Simulation summary

## trigonal lithium chromite in P3m1
r2SCAN+U results
maximum local moment m<sub>max</sub>: 2.39 Bohr magnetons
spontaneous magnetization: 0.00 T
energy advantage of parallel spin alignment over the best alternative arrangement: -23 meV per magnetic atom
experimental value: LiCrO2 (R-3m): ordered moment = 2.68 μB (for Cr, give or take 0.13)

## orthorhombic MnMgRbSb<sub>2</sub> in Cmme
r2SCAN results
ΔH<sub>f</sub>: -0.5 eV per atom

## hexagonal HgLi in P6<sub>3</sub>/mmc
r2SCAN results
ΔH<sub>f</sub>: -0.2 eV per atom
experimental value: HgLi (Pm-3m): formation enthalpy = -88 kJ/mol

## KCd2 in P6/mmm
r2SCAN results
volume: 33 Å³ per atom

## rhombohedral Sn<sub>5</sub>Au<sub>4</sub>Mg in R3m
r2SCAN results
theoretical density: 9.93 g/cc
signed distance to the hull of all other phases (positive above): 47 meV per atom
E<sub>coh</sub> per atom: 3.34 eV per atom
density of states at the Fermi level: 0.35 per eV per atom

## tetragonal BiCs<sub>4</sub>SbCl<sub>12</sub> in P4/mmm
r2SCAN+rVV10 results
ΔH<sub>f</sub>: -1.7 eV per atom

## tetragonal U<sub>2</sub>LaSe<sub>4</sub> in I-42d
PBE results
net magnetization: 1.0 μ_B/atom

## monoclinic BiKO<sub>2</sub> in C2/c
HSE06 results
calculated E<sub>g</sub>: 2.7 eV

## tetragonal RhNa<sub>4</sub>O<sub>4</sub> in I4/m
r2SCAN results
volume: 13 Å³ per atom

## rhombohedral AlFeO<sub>3</sub> in R3c
r2SCAN+U results
net magnetization: 0.0 μ_B/atom
experimental value: AlFeO3 (orthorhombic, Pna21): saturation moment per atom = 0.08 μB (powder, approximate, spontaneous magnetization per Fe)

## monoclinic CrVO<sub>5</sub>P in C2/c
r2SCAN results
ΔH<sub>f</sub>: -2.5 eV per atom

## tetragonal HgSi<sub>2</sub>S<sub>5</sub> in P-4
PBE results
theoretical density: 1.80 g/cc
signed distance to the hull of all other phases (positive above): 13 meV per atom
E<sub>coh</sub> per atom: 3.61 eV per atom

## rhombohedral VMnS<sub>2</sub> in R-3m
r2SCAN results
ΔH<sub>f</sub>: -1.1 eV per atom

## rhombohedral VLiI<sub>3</sub> in R3c
r2SCAN results
maximum local moment m<sub>max</sub>: 2.69 Bohr magnetons
spontaneous magnetization: 0.23 T
energy advantage of parallel spin alignment over the best alternative arrangement: 4 meV per magnetic atom

## CH5PO in P21/m
r2SCAN+D4 results
ΔH<sub>f</sub>: -0.5 eV per atom

## Chevrel phase Mo<sub>6</sub>LiSe<sub>8</sub>
r2SCAN results
volume: 21 Å³ per atom